Compound & Space group & Case & Functional & Result & experiment \\
\hline
Cr23C6-type Ni23B6 & - & - & DFT-r2SCAN & net spin moment 0.00 μB/atom & - \\
NiPt2Al3 & No. 164 & - & DFT-r2SCAN & modulus of rigidity (G) 46 GPa; elastic modulus (E) 126 GPa & - \\
Rb2Ti2O5(111) & No. 12 & - & DFT-r2SCAN & surface energy γ 0.49 J m⁻² & - \\
CsLi2AlO3 & No. 40 & - & GW (G0W0 from r²SCAN) & calculated bandgap energy 6.75 eV & - \\
Zn4PSeSBr(103) & No. 82 & - & DFT-r2SCAN & surface energy γ 0.53 J m⁻² & - \\
ThRu2Si2(001) & No. 139 & - & DFT-r2SCAN & surface energy γ 1.65 J m⁻² & - \\
Na7TlCl8 & No. 225 & - & r²SCAN+rVV10 & D_calc 2.90 g/cc; ΔE vs. competing phases 35 meV/atom; cohesive energy (E_coh) 3.29 eV atom⁻¹ & - \\
Sr3Sc2Si3O12 & No. 230 & - & DFT-r2SCAN & D_calc 4.23 g/cc; ΔE vs. competing phases 4 meV/atom; cohesive energy (E_coh) 6.49 eV atom⁻¹ & - \\
CeZr2CN2 & No. 12 & - & DFT-r2SCAN & volume 13.6 Å³ per atom & - \\
α-BaCu2Se2 & - & - & HSE06+D3 & enthalpy of formation -1.15 eV atom⁻¹ & - \\
FeHfTe & No. 216 & - & DFT-r2SCAN & modulus of rigidity (G) 87 GPa; elastic modulus (E) 219 GPa & - \\
MnZr(BO3)2(2-1-16) & No. 148 & - & r²SCAN+U & surface energy γ 0.97 J m⁻² & - \\
alpha-LiAlO2 & - & - & DFT-HSE06 & enthalpy of formation -2.84 eV atom⁻¹ & LiAlO2 (P41212): formation enthalpy -1190 kJ/mol, or -3.08 eV/atom (298 K, Kubaschewski's thermochemical tables) \\
Ba10In12OSe9 & No. 8 & - & r²SCAN+rVV10 & D_calc 5.60 g/cc; ΔE vs. competing phases 107 meV/atom; cohesive energy (E_coh) 3.96 eV atom⁻¹; DOS(EF) 0.17 per eV per atom & - \\
LuTi5Pt5AuGe6 & No. 8 & helium interstitial defect (He_{i}) & DFT-r2SCAN & binding energy Eb of one inserted He atom -1.10 eV; V(host + one He atom) − V(host) 2.9 Å³; change in total cell magnetisation on addition of one helium atom 0.00 Bohr magnetons & - \\
Mg3Zn8GaTe12(010) & No. 1 & - & DFT-r2SCAN & surface energy γ 0.38 J m⁻² & - \\